Computed values

AlB2-type TiB2 [P6/mmm] was studied in DFT-PBE, where its DOS near EF (about ±0.2 eV) equals 0.130 states/eV per atom, its direction-averaged ωp equals 3.632 eV, its unscreened plasma energy in the basal plane equals 3.728 eV, its Drude plasma frequency for light polarized along c equals 3.432 eV, its direction-averaged resistivity scaling figure of merit (ρ0λ) equals 22.51 10⁻¹⁶ Ω m² and its resistivity–mean free path product in the basal plane equals 20.78 10⁻¹⁶ Ω m².
SiGeN2F2 [Cmmm, No. 65] (P = 3 GPa) was studied in HSE06@PBE, where its calculated Eg equals 2.80 eV.
TaZrC2 (tantalum zirconium carbide) [P4/mmm, No. 123] was studied in DFT-PBE, where its compression modulus equals 272 GPa.
α-Al2O3 [R-3c] was studied in RPBE, where its directionally averaged hole effective mass (harmonic mean) equals 1.234 m₀.
Within rev-vdW-DF2, Ti7SiC8 [P3m1, No. 156] is found to have a DOS near EF (about ±0.4 eV) of 0.497 states/eV per atom.
Within DFT-PBE, TiSiC2 [Cm, No. 8] (remark: doubtful) is found to have an electron effective mass of 5.11 m₀.
Within DFT-PBEsol, AlInPAs [R3m, No. 160] (ε_biax = +1% in the (10-10) plane) is found to have a volume per atom of 24.4 Å^3/atom.
Within DFT-HSE06, 2H-InAs is found to have a calculated Eg of 0.19 eV. As measured, InAs (wurtzite, P63mc) has a band gap of 0.44 eV (nanostructure, 300 K, polarized photocurrent spectroscopy).
SnMoS4 (tin molybdenum sulfide) [P-6m2, No. 187] (ε_biax = +2% in the (0001) plane) was studied in PBE+D3(BJ), where its strain along the (0001) plane normal equals -0.853 %.
Within DFT-PBEsol, Cs2SiSe3 [C2/m] (+1.8% shear strain between [001] and [010]) is found to have an average distance from each atom to its closest neighbor of 2.691 Å, a minimum first-shell distance around Cs of 3.531 Å and a longest Cs bond length in the first coordination shell of 4.037 Å.
Within DFT-PBEsol, AuFeTe2 (gold iron telluride) [Cm, No. 8] (+3% [100] uniaxial strain) is found to have a net magnetic moment μ of 0.00 Bohr magnetons per atom.
HfO2 (hafnium oxide) [P4_2/nmc, No. 137] was studied in MACE-MPA-0 (machine-learned potential), where its ΔE (vs. C2/m phase) equals 0.62 meV/atom.
AlInPSb [R3m, No. 160] (ε_biax = +2.4% in the (0001) plane) was studied in DFT-PBEsol, where its strain along the (0001) plane normal equals -1.337 %.
ZnCd3S2Se2 [P3m1, No. 156] was studied in RPBE, where its formation energy per atom equals -0.68 eV atom⁻¹.
SnGe9 [Imm2] (at 4 GPa) was studied in DFT-PBEsol, where its volume per atom equals 22.7 Å^3/atom.
Within DFT-PBEsol, WZ InP is found to have a lattice constant a of 4.145 Å, a c-axis lattice parameter of 6.803 Å, a crystallographic density Dx of 4.782 g/cm^3, an average distance from each atom to its closest neighbor of 2.541 Å, a minimum first-shell distance around P of 2.541 Å and a longest P bond length in the first coordination shell of 2.548 Å. Experimentally, InP (F-43m) has a density of 4.78 g/cm³ (single crystal, 298 K). Experimentally, InP (P63mc) has a = 4.142, c = 6.801 Å (nanostructure, X-ray diffraction).
Pb3SnTi2O9 [Pmm2] (+1.2% biaxial strain in the (010) plane) was studied in DFT-PBE, where its calculated Eg equals 1.86 eV.
Within DFT-PBEsol, Ag2NiSn intermetallic [F-43m, No. 216] (-0.5% [001] uniaxial strain) is found to have a DOS near EF (about ±0.2 eV) of 0.416 states/eV per atom, a ⟨vF⟩ of 8.019 10⁵ m/s, a total energy per atom referenced to zero strain of 0.092 meV/atom and a σ_uniaxial (tensile > 0) of -0.150 GPa.
sylvite (KCl) was studied in DFT-PBE, where its volume per atom equals 32.5 Å^3/atom. As measured, KCl (Fm-3m) has a volume of 31.08 Å³/atom (298 K, diffraction).
ScInN2 [R-3m] (at 2 GPa) was studied in DFT-r2SCAN, where its low-frequency dielectric constant equals 38.1.
Be2Os intermetallic [P6_3/mmc, No. 194] was studied in PW91, where its DOS near EF (about ±0.4 eV) equals 0.513 states/eV per atom.
LaScTiBiO6 [Pm] (at 4 GPa) was studied in RPBE, where its volume per atom equals 14.5 Å^3/atom.
Cu3AgBr4 (copper silver bromide) [P-43m, No. 215] (+2% (001) biaxial strain, out-of-plane dimension fixed) was studied in DFT-PBE, where its average distance from each atom to its closest neighbor equals 2.559 Å, its minimum first-shell distance around Ag equals 2.742 Å and its longest Ag bond length in the first coordination shell equals 2.742 Å.
Within DFT-PBE, HfZrNb2O8 (hafnium zirconium niobium oxide) [P-4m2, No. 115] (ε_biax = +2% in the (001) plane) (remark: doubtful: the average over energy may be far from the value at the Fermi level itself, and can even change the other way) is found to have a DOS near EF (about ±0.4 eV) of 0.504 states/eV per atom.